First-principles data

tetragonal Ba2InBiO6 (#123), ordering with P4/mmm symmetry, 67% of pairs unlike | DFT (r2SCAN) | ΔE relative to the Fm-3m configuration 15.35 meV atom⁻¹
hexagonal ordered PbS0.125Se0.875 (#187) | hybrid DFT (HSE06) | calculated min. direct gap 1.688 eV | directionally averaged hole effective mass (harmonic mean) 0.253 m_0
tetragonal Co4RhAl5 (#123) | MACE-MPA-0 (machine-learned potential) | ΔH_f -0.7 eV/atom
ScBi3Ru2O9 (C2/m) | r2SCAN+rVV10 | calculated E_gap 0.0 eV
K2BaIrO5 (Immm) | vdW-DF-cx (remark: doubtful: it includes the strain energy of another functional's geometry) | ΔH_f -1.8 eV/atom
cubic Ag2Se (silver(I) selenide) (#224) | hybrid DFT (HSE06) | calculated E_gap 2.4 eV; vs experiment: Ag2Se (P212121): band gap = 0.2 eV (polycrystal)
orthorhombic Ni2CuAl6 (#71) | MACE-MPA-0 (machine-learned potential) | lowest q = 0 optical phonon frequency ν_opt (minus sign if imaginary) 126.4 1/cm
orthorhombic VFeCoRh (#47) | DFT (PBEsol) | atomic volume 12 Å³ per atom
monoclinic VNi2Te6 (#12), at 1.5 GPa | HSE12s | largest single-site spin moment (m_max) 2.010 Bohr magnetons
NbRu5CoAl5 (I-4m2), at 6 GPa | hybrid DFT (HSE06) | DOS within ~0.4 eV of E_F 0.319 states/eV per atom
rock-salt VN (Fm-3m), at 16 GPa | HSEsol | DOS within ~0.2 eV of E_F 0.584 states/eV per atom | avg. Fermi velocity v_F 6.396 10⁵ m/s
triclinic C4H4GaI3N2 (#2), at 2 GPa | GLLB-SC | calculated E_gap 3.4 eV
cubic perovskite PbMoO3 (Pm-3m) | PET-MAD-S 1.6 (machine-learned potential) | atomic volume 13 Å³ per atom
trigonal PtSe2O6F2 (#147) | r2SCAN+rVV10 | atomic volume 14 Å³ per atom
orthorhombic CrBrI2 (#40) | r2SCAN+rVV10 (remark: not the ground state) | atomic volume 33 Å³ per atom
rhombohedral MgHf2N (#166), C2/m symmetry prior to optimization | RPA@r2SCAN | energy relative to the R-3m phase -0.51 meV atom⁻¹